{"compound": "Al12Re", "space_group": "Im-3", "method": "r2SCAN", "volume per atom [A^3/atom]": 16.1}
{"compound": "RuNb3", "space_group": "Pm-3n", "method": "r2SCAN", "volume per atom [A^3/atom]": 17.0}
{"compound": "LuCuGa3", "space_group": "Cmcm", "method": "r2SCAN", "volume per atom [A^3/atom]": 17.1}
{"compound": "CuCs2I3", "space_group": "Cmcm", "method": "r²SCAN+rVV10", "volume per atom [A^3/atom]": 41.1}
{"compound": "AuLa2O2", "space_group": "I4/mmm", "method": "r²SCAN+rVV10", "volume per atom [A^3/atom]": 20.9}
{"compound": "PbMgLi2", "space_group": "F-43m", "method": "r2SCAN", "volume per atom [A^3/atom]": 20.2, "measured": "PbMgLi2 (Fm-3m): volume 19.49 Å³/atom (diffraction)"}
{"compound": "bcc Fe", "space_group": "Im-3m", "method": "r2SCAN", "volume per atom [A^3/atom]": 11.8, "measured": "volume 11.64 Å³/atom (10 K, diffraction)"}
{"compound": "Zr7N8", "space_group": "Fm-3m", "method": "r²SCAN+rVV10", "volume per atom [A^3/atom]": 12.6}
{"compound": "V2TiB6", "space_group": "P6/mmm", "method": "r2SCAN", "volume per atom [A^3/atom]": 8.0}
{"compound": "GaScAu2O4", "space_group": "P2/m", "method": "r²SCAN+rVV10", "volume per atom [A^3/atom]": 12.8}
{"compound": "Be2Y2SiO7", "space_group": "P21", "method": "r2SCAN", "volume per atom [A^3/atom]": 10.7, "measured": "Be2Y2SiO7 (P-421m): volume 10.50 Å³/atom (diffraction)"}
{"compound": "TaNdO4", "space_group": "C2/c", "method": "r2SCAN", "volume per atom [A^3/atom]": 13.3, "measured": "volume 13.06 Å³/atom (diffraction)"}